G₀W₀@r²SCAN predicts that A15 SnNb3 has a G0W0 quasiparticle lifetime of electrons 2 eV above the Fermi level of 8.1 fs, an inelastic mean free path (IMFP) of 2 eV electrons from G₀W₀ of 4.4 nm, an inelastic mean free path (IMFP) of 5 eV electrons from G₀W₀ of 0.7 nm, a G0W0 quasiparticle lifetime of holes 2 eV below the Fermi level of 3.7 fs and a hot-hole inelastic mean free path λh at 2 eV from one-shot GW of 0.95 nm. r²SCAN predicts that a (110)-oriented surface of InCu4Ca in F-43m has a γ_surf of 1.25 J/m². Boltzmann equation in r²SCAN+U gives CrO2H in Pmn21 a coherence fraction κC/κL at room temperature (r2SCAN+U, BTE) of 0.22 % and a r2SCAN+U BTE mode-averaged phonon linewidth normalized by frequency at room temperature of 0.44 %. PBEsol predicts that BaLa2O2 in I4/mmm has a shear modulus G of 14 GPa and an E-modulus of 34 GPa. TASK predicts that HfSi2O6 in C2/c has a computed offset of the lowest direct gap above the band gap from the TASK meta-GGA of 0.02 eV. r²SCAN predicts that CoTi2Se4 in C2/m has a bulk modulus B0 of 71 GPa. HSE06 predicts that SnBeCu2Te4 in I-4 has a ΔEf of -0.32 eV per atom. r²SCANh, of the electrons alone, at long wavelengths predicts that Mo2Zn3O9 in P21/m has a double refraction of 0.042 and a refr. index of 1.822. r²SCAN gives Ca2Ge in Fm-3m an ε_elec from r2SCAN of 9.80. r²SCAN gives trirutile-type MoLi2F6 in P42/mnm a computed bandgap of 0.44 eV. r²SCAN gives AgNiTh in P-62m a ΔEf of -0.26 eV per atom. Boltzmann equation in PET-MAD, on a structure that the potential relaxed and DFT didn't gives SnGa2Te in I-42d (temperature: 300) a coherence fraction κC/κL at room temperature (MLIP, BTE) of 1.00 %, a MLIP-BTE ratio of four-phonon to total scattering for heat-conducting modes at room temperature of 10.0 %, a κ-weighted median phonon MFP (MLIP, BTE, 300 K) of 117.4 nm, a lattice thermal conductivity along the a axis at room temperature from the Boltzmann transport equation with a machine learning interatomic potential of 8.62 W/(m·K), a lattice thermal conductivity κb at room temperature from BTE calculations with an ML potential of 8.62 W/(m·K) and a κph ∥ c (300 K, BTE, ML potential) of 8.37 W/(m·K). r²SCAN+rVV10 gives Y2BiO2 in I4/mmm a mass per unit volume of 6.98 g/cm^3, an energy relative to competing phases of -71 meV atom⁻¹, a cohesive energy (E_coh) of 6.38 eV per atom and a DOS at the Fermi level of 0.12 per eV per atom. HSE06 predicts that Al2Mg2S5 in P-3m1 has a volume per atom of 20.9 Å^3/atom. a switching path (energies and Berry phases in r²SCAN+rVV10) gives La3GaO6 in Cmc21 an intrinsic ferroelectric switching field Esw of 172.6 MV/cm. When HfV2O7 (Pa-3) is measured, the volume is 16.77 Å³/atom (diffraction). r²SCAN+U predicts that HfV2O7 in Pa-3 has a volume per atom of 17.5 Å^3/atom. r²SCAN gives AlCdSbS in R3m a bulk modulus B0 of 55 GPa. r²SCAN gives cation-ordered orthorhombic TiZnN2 a shear modulus G of 61 GPa and an E-modulus of 163 GPa. Meep, on PBEsol predicts that Ru2La2Si2C in C2/m (gap: HSE06) has a mask's best-focus shift between two pitches of 6.9 nm and a dense-line contrast of the mask of 95.0 %. r²SCAN gives CaBi4O9 in P2/c a mass per unit volume of 8.23 g/cm^3, an energy relative to competing phases of 26 meV atom⁻¹ and a cohesive energy (E_coh) of 4.04 eV per atom. r²SCAN+rVV10 with the gap of G₀W₀@r²SCAN, with independent particles gives ordered ZnTe0.25Se0.5S0.25 in I-42m (gap: G0W0) a highest principal refractive index n_max (λ → ∞) of 2.46 and a WDD single-effective-oscillator energy Eo of 6.2 eV. r²SCAN predicts that Ti2SiAs3 in P-4m2 has a volume per atom of 16.1 Å^3/atom. r²SCAN+rVV10 predicts that CdCu2SiSe3S in Cm has a mass per unit volume of 5.25 g/cm^3, an energy relative to competing phases of 8 meV atom⁻¹ and a cohesive energy (E_coh) of 3.69 eV per atom. r²SCAN predicts that Al3Ba3Si2 in P63/mmc has a computed bandgap of 0.00 eV. r²SCAN+rVV10 predicts that AlLa3O in Pm-3m has a volume per atom of 25.3 Å^3/atom. strained cells' levels (r²SCAN, without spin-orbit coupling) predicts that Bi4Te3Se3 in R3m (temperature: 600, bands: hse06, carriers: holes, doping: 19) has a DP constant for holes of 4.4 eV. Boltzmann transport at a constant relaxation time (r²SCAN's bands fitted to HSE06's, with spin-orbit coupling) gives InAsSe in Pnma (temperature: 600, bands: hse06, doping: 19) a thermoelectric power from the band structure alone for 10¹⁹ electrons/cm³ at 600 K of -266 μV/K, a conductivity effective mass m*c for 10¹⁹ cm⁻³ n-type doping at 600 K of 0.21 m₀, a Fermi surface complexity factor at an electron concentration of 10¹⁹ cm⁻³ and 600 K of 2.4, a peak thermoelectric power factor (PF) for electrons at 600 K with a constant relaxation time of 10 fs of 13.2 μW/(cm K²), a best-axis power factor S²σ at optimal electron doping at 600 K for a relaxation time of 10 fs of 26.6 μW/(cm K²) and an n-type power factor anisotropy at 600 K (best-axis peak over worst-axis value at the same doping) of 7.2. r²SCAN predicts that the (11-20) surface of Fe3Co4Ga in R-3m has a γ_surf of 2.52 J/m². r²SCAN+rVV10 gives Cu6Ba2P3 in P-6m2 a ΔEf of -0.48 eV per atom. r²SCAN+rVV10 gives Ti3Pb2O8 in C2/m a static k value of 52.4. r²SCAN gives Co2Ru in Fd-3m a max. atomic moment of 2.10 μB, a saturation magnetisation μ_0M_s of 1.76 T, a spin polarization ratio at the Fermi energy (absolute value) of 41 % and a ferromagnetic stabilization energy relative to the lowest competing magnetic order of 126 meV per magnetic atom. r²SCAN predicts that CuLaOS in P4/nmm has a bulk modulus B0 of 91 GPa.